Task: estimate the EAM (force field) result for Ti3Cu2Al2 (I4mm, No. 107).
Answer: bulk modulus 75 GPa

Task: estimate the vdW-DF-C09 result for hexagonal La2O3 (P-3m1, No. 164).
Answer: bulk modulus 130 GPa
Experimentally, La2O3 (P-3m1) has a bulk modulus of 113 GPa (A-type hexagonal).

Q: What does PET-OMAD-S (machine-learned potential) give for YSc2GaN4 (I4/mmm)?
A: The bulk modulus is 187 GPa.

Q: What does GGA-PBE give for WFe2Al (Fm-3m, No. 225) (lattice fixed to that of NbFe2Al)?
A: The bulk modulus is 213 GPa.

Q: What does MACE-MPA-0 (machine-learned potential) give for YAgO2 (P-6m2, No. 187) (initial structure: P-6m2)?
A: The bulk modulus is 107 GPa.

Q: What does PET-OMAD-S (machine-learned potential) give for Ti3WSi4 (Pm)?
A: The bulk modulus is 165 GPa.

Q: What does GGA-PBEsol give for InSe (Pnnm, No. 58) (lattice fixed to that of InS)?
A: The bulk modulus is 63 GPa.
When unstrained InSe (R3m) is measured, the bulk modulus is 34.6 GPa (the Reuss average, a lower bound, from the elastic constants).

Q: What does GGA-PBEsol give for TiN (lattice fixed to that of InN)?
A: The bulk modulus is 55 GPa.
In experiments on unstrained TiN (rock-salt, Fm-3m), the bulk modulus is 318 GPa.